First-principles data

Compound	Space group	System	Theory	Remark	Volume [Å³/atom]	expt.
rhombohedral MgPSe3	R-3, no. 148	-	MACE-MPA-0+D3(BJ) (machine-learned potential)	-	24	volume 23.91 Å³/atom (diffraction)
TiMo5Ge2	P-4m2	-	PBEsol	-	15	-
triclinic Cu4SSe3Sn2Te2	P1, no. 1	-	LDA	-	23	-
monoclinic Au2Cu3Sn	C2/m, no. 12	biaxial ε∥ = -2%, (010) plane	LDA	doubtful: it relaxed to a cell whose proportions differ from the given one's by over 8%	15	-